Computed values

MoCuZn [P4mm] by PET-OMAD-S (machine-learned potential) (remark: without LO-TO splitting) => highest optical phonon frequency at Γ 242 1/cm
MoReSi [P-62m] by PBEsol => mean density of states in a window of roughly ±0.2 eV centred on EF 0.510 states/eV per atom, polycrystalline shear modulus in the Voigt-Reuss-Hill approximation 75.58 GPa, E_Hill 208.6 GPa, single-crystal elastic constant C11 375.5 GPa, single-crystal elastic constant C12 313.1 GPa, single-crystal elastic constant C13 190.5 GPa
PtPbPO6 [P312], in the PtPbAsO6 lattice by r2SCAN => mean distance to the closest neighbouring atom 1.849 Å, ⟨dNN⟩ (P site, 6-fold coordination) 1.735 Å
Al5C3N [P63mc], biaxially strained by -1.5% in the (10-10) plane by r2SCAN => total energy per atom referenced to zero strain 6.344 meV per atom, mean in-plane stress (negative in compression) -6.122 GPa
PdPtAgGa [I4/mmm], biaxially strained by +1% in the (001) plane by r2SCAN => a-axis length 4.167 Å, unit-cell edge length c 14.19 Å, crystal density 12.92 g/cm3, mean distance to the closest neighbouring atom 2.658 Å, minimum first-shell coordination distance d_min of Pd 2.618 Å, longest center-to-vertex distance in the Pd coordination polyhedron 3.101 Å
NaCuF2 [P63/mmc] by TASK => E_onset (α = 10 μm⁻¹) 5.721 eV, reflectivity at 589 nm 5.087 %, optical constant n at 589 nm 1.580, optical extinction coefficient at a wavelength of 589 nm 0.049, optical constant n at 193 nm 1.497, optical extinction coefficient at a wavelength of 193 nm 0.163
Hg2Zn4SeTe5 [P3m1] by MACE-MPA-0 (machine-learned potential) => compression modulus 43 GPa
Na3AuO [Pm-3m], biaxially strained by +3% in the (001) plane by BEEF-vdW => V/N 20.8 A^3/atom
Hg3Be2Se5 [R3m] by r2SCAN (remark: doubtful: the gap is so narrow that the bands may be crossed or inverted) => calculated Eg 0.05 eV
LaPdGe2Si [I4mm], biaxially strained by -2% in the (100) plane by HSE06 (remark: doubtful) => total energy per atom referenced to zero strain 9.592 meV per atom
ordered AlP0.5As0.25Sb0.25 [Amm2], biaxially strained by -1.5% in the (001) plane by GFN1-xTB (tight binding) => total energy per atom referenced to zero strain 2.970 meV per atom, mean in-plane stress (negative in compression) -1.458 GPa
SrCaAg2Au2Si4 [C222] by mBEEF => mean density of states in a window of roughly ±0.2 eV centred on EF 0.263 states/eV per atom
L12 NbIr3, biaxially strained by +0.75% in the (001) plane by AM05 => V/N 14.7 A^3/atom; vs observed: unstrained NbIr3 (Pm-3m): volume 14.75 Å³/atom (diffraction)
K6OTe2 [Fm-3m] by MACE-MPA-0 (machine-learned potential) => softest optical mode frequency at q = 0 (negative if unstable) -36.22 1/cm
Si5C3 [R3m], +2% axial strain along [0001] at fixed cross-section by HSE06 => calculated Eg 0.00 eV
Ir3Au [R-3m], biaxially strained by -1% in the (0001) plane by PBEsol => calculated Eg 0.00 eV
AgGa5Te8 [P-42m] by r2SCAN => softest optical mode frequency at q = 0 (negative if unstable) 34.30 1/cm, average lattice thermal conductivity at 300 K 2.836 W m⁻¹ K⁻¹, lattice contribution to the thermal conductivity normal to the c axis at 300 K 3.517 W m⁻¹ K⁻¹; vs observed: AgGa5Te8 (I41/a): thermal conductivity 0.54 W/(m K) (polycrystal, 295 K, laser flash)
Mn2CoSn [F-43m], biaxially strained by -1% in the (111) plane by SCAN (remark: doubtful: the run may have ended in a false, metastable or unconverged electronic or spin state) => total magnetic moment per atom 2.24 μB per atom; vs observed: unstrained Mn2CoSn (F-43m): saturation moment per atom 0.745 μB (polycrystal, 5 K, SQUID)
LaRu2Sb2 [I4/mmm] by HSEsol => softest optical mode frequency at q = 0 (negative if unstable) 94.73 1/cm
LiInAs [P-3m1] by HSE06 => V/N 22.7 A^3/atom
Li2MgGeTe4 [I-4] by r2SCAN => compression modulus 27 GPa
VW3CN3 [Pmm2] by r2SCAN => heat of formation -0.54 eV per atom
ordered CdS0.75Te0.25 [Cm], -1.5% axial strain along [100] at fixed cross-section by HSE06 (remark: without LO-TO splitting) => highest optical phonon frequency at Γ 285 1/cm
CoN [F-43m], -1.5% uniaxial strain along [110] by TM => mean density of states in a window of roughly ±0.2 eV centred on EF 0.743 states/eV per atom, average Fermi velocity 4.797 10⁵ m/s, total energy per atom referenced to zero strain 0.793 meV per atom, applied uniaxial stress (σ > 0 for tension) -1.905 GPa